compound  space group  system  theory  remark  result  experimental value
MgCd2Zn2O5  R3m  -2% biaxial strain in the (10-10) plane  HISS  -  calculated band gap 2.6 eV  -
lead zinc telluride (PbZnTe2)  #156  -  r2SCAN+rVV10  -  calculated smallest direct gap 0.523 eV  -
intermetallic BaPdAgZn  #160  -  MACE-MPA-0 (machine-learned potential)  -  lowest q = 0 optical phonon frequency ν_opt (minus sign if imaginary) 47.09 cm^-1  -
calcium bismuth oxide (Ca4Bi6O13)  #38  -  HSE06  -  calculated band gap 3.0 eV  band gap = 2.82 eV (powder, diffuse reflectance)
anatase TiO2  I41/amd  +0.8% uniaxial strain along [001]  PBEsol  doubtful: two programs disagree under PBEsol  lattice thermal conductivity κ_⊥ (normal to c) at 300 K 10.77 W/mK; direction-averaged lattice contribution to the thermal conductivity at 300 K with every element isotopically pure 9.341 W/mK  TiO2 (I41/amd): thermal conductivity = 13.9 W/(m K) (film, 345 nm, in the basal plane, 295 K, beam-offset time-domain thermoreflectance)
magnesium lanthanum hafnium oxide (MgLa2HfO6)  #12  -  r2SCAN  -  E_f -3.6 eV per atom  -
Mg4Sb2O  I4/mmm  -  MACE-MPA-0 (machine-learned potential)  -  elastic stiffness constant C44 26.31 GPa; Poisson's ratio (Hill) 0.269; longitudinal sound speed in the polycrystalline material 4.797 km/s; polycrystalline shear wave velocity 2.698 km/s; elastic Debye temperature θ_D 332.7 K  -
In2YCsBr5Cl  #1  -  HISS  -  volume 41 A^3/atom  -
tantalum tungsten vanadium germanide (TaWV2Ge2)  #99  -  WC  -  density of states within about 0.2 eV of the Fermi energy 0.724 states/eV per atom  -
Sc3La2P4As  #44  ε_biax = +2.4% in the (010) plane, all other strains zero  r2SCAN  -  lowest q = 0 optical phonon frequency ν_opt (minus sign if imaginary) 62.95 cm^-1  -
barium platinum fluoride (BaPtF)  #166  -  r2SCAN  doubtful  harmonic mean of the directional hole effective masses 0.801 m_e  -
Ir6Zn3AlGa2  Immm  -  r2SCAN+SOC  -  density of states within about 0.4 eV of the Fermi energy 0.305 states/eV per atom; E_mix (ref. Ir2ZnGa and Ir2ZnAl, both Fm-3m) -1.439 meV/atom  -